Computed values

According to B1WC, triclinic Mg$_2$Si$_2$PAs$_3$ (space group P1) has a calculated band-gap energy of 1.95 eV.
According to HSE12s, tetragonal Ba$_5$Zn$_4$Ga (space group P4/mmm) has a calculated band-gap energy of 0.00 eV.
At the HSE level, the (11-20) surface of Pd3Au2In2Sn (space group R3m) (4.4 Å film) shows a calculated band-gap energy of 0.00 eV.
According to HSE, the (110) surface of Sr2Ca (space group I4/mmm) (8.7 Å film) has a calculated band-gap energy of 0.00 eV.
At the HISS level, hexagonal SrPdAs (space group P6$_3$/mmc) shows a calculated band-gap energy of 0.00 eV.
According to HSE, the trigonal RbLiRuF$_6$(11$\bar{2}$0) surface (space group P312) (7.9 Å thick) has a calculated band-gap energy of 1.51 eV.
According to GGA-PBEsol, the cubic palladium diselenide(010) surface (space group Pa$\bar{3}$) (15.0 Å thick) has a calculated band-gap energy of 0.00 eV. Experiment gives bulk PdSe2 (Pbca) a band gap of 0.4 eV (powder, resistivity).
According to HSE, the (100) surface of NiAgCu2 (space group I4/mmm) (7.5 Å film) has a calculated band-gap energy of 0.00 eV.
At the HSE level, monoclinic Ti$_3$NiPt$_3$Bi$_4$ (space group Cm) shows a calculated band-gap energy of 0.76 eV.
At the evGW0@PBEsol level, a 2D form of tetragonal bismuth oxide bromide (1L) shows a calculated band-gap energy of 4.13 eV. As measured, bulk BiOBr (P4/nmm) has a band gap of 2.75 eV.
At the HSE level, the trigonal Zr$_4$CN$_3$(11$\bar{2}$0) surface (space group P$\bar{3}$m1) (8.0 Å thick) shows a calculated band-gap energy of 0.00 eV.
At the r²SCAN level, the tetragonal ScFe$_4$Si$_2$(001) surface (space group P4$_2$/mnm) (3.7 Å thick) shows a calculated band-gap energy of 0.00 eV.
At the GGA-PBEsol level, the trigonal Fe$_5$Si(11$\bar{2}$0) surface (space group P$\bar{3}$m1) (3.9 Å thick) shows a calculated band-gap energy of 0.00 eV.
At the HSE06@PBE level, the α-quartz silicon dioxide(0001) surface (7.3 Å thick) shows a calculated band-gap energy of 5.63 eV. In the lab, SiO2 (P3221) shows an optical gap of 8.5 eV (the onset of absorption, not the exciton's peak, at 80 K, by optical absorption, on a single crystal).
At the HISS level, the rhombohedral Nb$_3$N$_2$(10$\bar{1}$1) surface (space group R$\bar{3}$c) (8.7 Å thick) shows a calculated band-gap energy of 0.00 eV.
According to optB88-vdW, the tetragonal Mo$_5$Al$_3$(001) surface (space group I4/mcm) (11.1 Å thick) has a calculated band-gap energy of 0.00 eV.
According to mBJ, palmierite-type Ba$_3$Nb$_2$O$_8$ has a calculated band-gap energy of 5.74 eV.
According to sX-LDA, the orthorhombic MnSbS$_2$Cl(010) surface (space group Pnma) (7.5 Å thick) (remark: not the ground state) has a calculated band-gap energy of 2.57 eV.
According to HSE, the (010) surface of BaMgF4 (space group Cmc21) (7.3 Å film) has a calculated band-gap energy of 8.58 eV. In experiments on bulk BaMgF4 (Cmc21), the optical gap is 9.5 eV (absorption onset from transmission and excitation spectra).
According to HISS, rhombohedral Hf$_8$C$_4$N (space group R$\bar{3}$m) has a calculated band-gap energy of 0.00 eV.
According to HSE, the tetragonal MgIn$_4$Ga$_4$(001) surface (space group I4/mmm) (9.4 Å thick) has a calculated band-gap energy of 0.00 eV.
At the HSE level, delta′-dititanium nitride shows a calculated band-gap energy of 0.00 eV.
At the HSE level, the monoclinic Sn$_5$S$_6$(010) surface (space group C2/m) (16.9 Å thick) shows a calculated band-gap energy of 0.80 eV.
At the HSE level, monoclinic Pb$_3$Se$_2$Te (space group C2/m) shows a calculated band-gap energy of 0.81 eV.